{"formula": "Ba3Cu2O5Sc2Se2", "sg": "I4/mmm, tetragonal", "xc": "HSE06", "calculated band gap [eV]": 2.87, "expt.": "band gap 3.05 eV (powder, diffuse reflectance)"}
{"formula": "At2Hg", "sg": "P4_2/nmc, tetragonal", "xc": "optB86b-vdW", "remark": "without LO-TO splitting", "highest zone-center phonon frequency [cm-1]": 114}
{"formula": "pseudowollastonite-type O3SiSr", "case": "ε_biax = +0.8% in the (100) plane", "xc": "r2SCAN", "volume [Å³/atom]": 15.0, "expt.": "unstrained O3SiSr (C2/c): volume 14.87 Å³/atom (293 K, diffraction)"}
{"formula": "high-temperature tetragonal NbO5P", "case": "ε_biax = +0.8% in the (100) plane", "xc": "HSE06", "lowest optical phonon at the zone centre (negative if imaginary) [cm⁻¹]": 66.29}
{"formula": "TaNb2AsP2", "sg": "Imm2", "xc": "PBEsol", "formation energy [eV/atom]": -0.95}
{"formula": "C2Sc3", "sg": "R-3c, rhombohedral", "xc": "AM05", "density of states within about 0.2 eV of the Fermi level [states/eV per atom]": 0.715}
{"formula": "AlO6Pb2Ta", "sg": "Fm-3m, cubic", "xc": "HSE06", "density [g/cm³]": 9.913, "mean distance to the nearest neighbour [Å]": 2.105, "lattice constant a [Å]": 7.837, "mean distance from the Pb site to its 12 nearest neighbours [Å]": 2.771}
{"formula": "ZrRuNiIn", "sg": "F-43m", "xc": "r²SCAN+rVV10", "density of states within about 0.2 eV of the Fermi level [states/eV per atom]": 0.721, "mean Fermi velocity [10⁵ m/s]": 3.674, "Drude plasma energy (mean over directions) [eV]": 4.402, "resistivity times mean free path, ρλ (mean over directions) [10⁻¹⁶ Ω m²]": 10.12}
{"formula": "ordered Hf0.8Zr0.2S1.8Te0.2", "sg": "P3m1, trigonal", "case": "under uniaxial strain of +1.5% in the [11-20] direction", "xc": "rVV10", "volume [Å³/atom]": 23.8}
{"formula": "CuGeHfSi", "sg": "P4/nmm, tetragonal", "xc": "SevenNet-l3i5 (machine-learned potential)", "lowest optical phonon at the zone centre (negative if imaginary) [cm⁻¹]": 82.80}
{"formula": "RhV", "sg": "P2/m, monoclinic", "xc": "LDA", "volume [Å³/atom]": 13.0, "expt.": "RhV (P4/mmm): volume 13.58 Å³/atom (diffraction)"}
{"formula": "Al5N6Sc", "sg": "P3m1, trigonal", "xc": "r²SCANh", "calculated smallest direct gap [eV]": 4.123}